Calculated properties

Q: What does r²SCANh give for GaSiO3 (space group P-31m, no. 162)?
A: The high-frequency dielectric constant ε_∞ is 3.20, the lowest optical phonon frequency at Γ is 193 cm^-1 and the highest zone-centre vibrational frequency including the LO shift is 960 cm^-1.

Task: estimate the HSE06 hybrid DFT result for TlCuZrS3 (space group Cmcm, no. 63).
Answer: computed minimum direct energy gap 1.57 eV

Q: What does r²SCAN+rVV10 give for Y5Sb4S (space group I4/m, no. 87)?
A: The magnetic moment per atom is 0.0 μB per atom.

Q: What does r2SCAN meta-GGA give for the (02-21) Sc9Cd3O2 surface (space group P-3m1, no. 164)?
A: The work function φ is 3.9 eV.

Task: estimate the r2SCAN meta-GGA result for Rb2VF5 (space group P4/mmm, no. 123).
Answer: largest site-resolved magnetic moment 1.51 μB, μ_0M_s 0.00 T and energy advantage of parallel spin alignment over the best alternative arrangement -17 meV per magnetic atom

Q: What does phonons alone in PBEsol, at 300 K give for NaCl-type zirconium monoarsenide?
A: The 300 K mean free path of conduction electrons is 3.1 nm.

Q: What does r²SCAN+rVV10 give for the (102) Al2GeTe surface (space group I-42d, no. 122)?
A: The surface energy γ is 0.8 J m-2.

Q: What does Boltzmann equation in the hybrid HSE06 give for Cu3ZnV4O14 (space group P1) (temperature: 300) (remark: without scattering by spins)?
A: The orientationally averaged κ_ph at T = 300 K from the BTE with HSE06 force constants is 1.79 W/(m·K), the HSE06 Boltzmann-transport lattice thermal conductivity κ_l along the poorest-conducting direction at 300 K is 0.97 W/(m·K) and the highest-to-lowest directional ratio of lattice thermal conductivity κ_l at 300 K obtained by solving the BTE with HSE06 is 2.37.

Task: estimate the HSE06 hybrid DFT result for layered lithium niobite.
Answer: computed band-gap energy 2.4 eV

Task: estimate the r2SCAN meta-GGA result for the (101) surface of K2SnBi (space group P21/m).
Answer: surface energy γ 0.3 J m-2

Task: estimate the r²SCAN+U result for La4Ni3O8 (space group I4/mmm).
Answer: ρ_calc 6.87 g cm⁻³ and ΔE vs. competing phases 122 meV/atom

Task: estimate the r²SCAN, from the elastic constants result for sellaite (magnesium difluoride).
Answer: polycrystalline P-wave velocity V_P 7.49 km/s, polycrystalline transverse sound velocity 4.16 km/s and Debye temperature θ_D calculated from elastic constants 614 K
As measured, it has a longitudinal speed of sound of 7.41 km/s (rutile, polycrystal, 298 K, ultrasonic pulse), a transverse speed of sound of 4.14 km/s (rutile, polycrystal) and a Debye temperature of 626 K (single crystal, 173 K, from elastic constants).

Task: estimate the r2SCAN meta-GGA result for ordered Mg0.8Zn0.2Se (space group R3m, no. 160).
Answer: r2SCAN-calculated ε_inf 4.64

Q: What does r²SCAN+rVV10 give for AsS2 (space group P2_1, no. 4)?
A: The bulk modulus is 18 GPa.

Task: estimate the vdW-DF-cx result for C14 Laves phase Li2Ca.
Answer: ρ_calc 1.08 g cm⁻³, ΔE vs. competing phases -19 meV/atom and DOS(E_F) 0.68 per eV per atom

Q: What does phonons at Γ and the response to a field (r²SCAN+rVV10) give for In2Te2S (space group Imm2, no. 44)?
A: The static dielectric constant used in AMSET is 12.5 and the polar phonon effective energy ħω_eff is 20 meV.

Q: What does r2SCAN meta-GGA give for DyVO4 (space group I41/a) (remark: with a line 89% as strong at 376 cm⁻¹)?
A: The phonon frequency ω of the strongest Raman-active mode with 120 < ω < 400 cm⁻¹ is 353 cm^-1.

Task: estimate the Boltzmann equation in r²SCAN result for Ba2MnTe3 (space group Pnma) (temperature: 500, grain: 50).
Answer: average phonon broadening relative to mode frequency at 500 K from the BTE with the r2SCAN functional 3.00 % and Wigner coherence term as a fraction of the total lattice thermal conductivity at 500 K (r2SCAN, Boltzmann transport) 20.92 %

Task: estimate the r2SCAN meta-GGA result for Hf5TaC6 (space group C2/m).
Answer: bulk modulus 262 GPa

Q: What does r²SCAN, of the electrons alone, at long wavelengths give for Zn2Sn2SbP3 (space group P2221)?
A: The birefringence magnitude is 0.016 and the refractive index is 3.583.

Task: estimate the r²SCAN+U result for CuGa5O8 (space group F-43m).
Answer: G 74 GPa and E 197 GPa

Task: estimate the r2SCAN meta-GGA result for the (02-21) ordered Sr0.75Ca0.25Si2 surface (space group R32, no. 155).
Answer: surface energy γ 0.9 J m-2

Q: What does Boltzmann equation in the hybrid HSE06 give for ordered Hg0.2Cd0.8Te (space group R3m, no. 160) (temperature: 300)?
A: The orientationally averaged κ_ph at T = 300 K from the BTE with HSE06 force constants is 2.41 W/(m·K), the HSE06 Boltzmann-transport lattice thermal conductivity κ_l along the poorest-conducting direction at 300 K is 1.98 W/(m·K), the highest-to-lowest directional ratio of lattice thermal conductivity κ_l at 300 K obtained by solving the BTE with HSE06 is 1.33, the phonon ⟨Γ/ω⟩ at 300 K (HSE06, BTE) is 3.37 % and the coherence (tunnelling) conductivity normalised to total κ_L at 300 K (HSE06 + BTE) is 3.89 %.

Q: What does r2SCAN meta-GGA give for the (101) surface of BaIrIn6 (space group P4/mmm)?
A: The surface energy γ is 0.7 J m-2.